DFT results

## δ3-MoN, under biaxial strain of -0.75% in the (0001) plane
PBE results
average volume per atom: 10 Å³/atom
experiment: unstrained MoN (P63mc): volume = 10.01 Å³/atom (diffraction)

## Mo2NbCN2 (space group Pm)
MACE-MPA-0 (machine-learned potential) results
min. optical phonon freq. at Γ (imag. as negative): 68.18 1/cm

## CoPt (space group Pm-3m)
AM05 results
ΔHf: 0.1 eV atom⁻¹
experiment: CoPt (P4/mmm): formation enthalpy = -26.8 kJ/mol (ordered)

## Zr₂WHfSi₄ (space group Pm)
PBE results
average volume per atom: 17 Å³/atom

## SnMg₂SiO₆ (space group R3), under biaxial strain of -1.5% in the (0001) plane
PBEsol+D3(BJ) results
average volume per atom: 10 Å³/atom

## Cd₅S₃SeTe (space group Imm2), under 6 GPa
vdW-DF results
theoretical lowest direct band-gap energy E_dir: 0.771 eV

## TiSiO₄ (space group F4̄3m)
r²SCAN results
remark: doubtful: it includes the strain energy of another functional's geometry
ΔHf: -3.0 eV atom⁻¹

## ZnCdSe₂ (space group P4̄m2)
PBEsol results
effective mass of electrons: 0.07 m_0

## VS2, sheet
PBE results
E_vac − E_VBM: 5.9 eV

## Pd2Si (space group P-62m), at 2.5 GPa
PBE results
N(E) within ~0.2 eV of EF: 0.232 states/eV per atom

## SnPb₂S₃ (space group P3̄m1)
PBE results
compression modulus: 53 GPa

## NbTaSi₂ (space group R3̄m)
r²SCAN results
N(E) within ~0.2 eV of EF: 0.580 states/eV per atom
⟨vF⟩: 5.233 10⁵ m/s